1. zinc monoselenide (ZnSe) (No. 129): r2SCAN+D3(BJ) atomic volume 22.0 Å^3/atom; vs expt.: ZnSe (F-43m): volume = 22.76 Å³/atom (diffraction)
2. Cd3SeTe2 (No. 156), under an applied pressure of 4.5 GPa: PET-MAD-S 1.6 (machine-learned potential) lowest Γ-point phonon frequency excluding acoustic modes (imaginary reported as negative) 20.21 cm^-1
3. indium gallium oxide InGa3O6 (No. 8), ε_biax = +0.5% in the (010) plane: GFN1-xTB (tight binding) energy relative to the unstrained structure 0.308 meV atom⁻¹, mean biaxial stress (tension positive) 0.774 GPa
4. tantalum tungsten selenide TaWSe4, nanosheet, uniaxial ε = +2.4% along the shortest lattice translation: MACE-MPA-0 (machine-learned potential) energy relative to the unstrained structure 4.646 meV atom⁻¹, 2D uniaxial stress σ (positive in tension) 1.903 N/m
5. intermetallic La2MgIn9 (No. 164), ε_biax = +1.5% in the (0001) plane: PET-OMat-S (machine-learned potential) atomic volume 27.4 Å^3/atom
6. O3-sodium cobalt oxide: GGA-PBE (remark: doubtful) mean clamped-ion dielectric constant 7.809, static refractive index n(0) averaged over directions 2.795
7. WPO5 (No. 62), ε_biax = +1% in the (001) plane: GGA-PBEsol (remark: doubtful) near-Fermi-level density of states (DOS, window half-width ≈ 0.4 eV) 0.368 states/eV per atom
8. ζ′-Au5Sn: PET-OMat-S (machine-learned potential) formation energy from the elements -0.06 eV atom⁻¹; vs expt.: formation enthalpy = -34.8 kJ/mol (ζ′, hcp)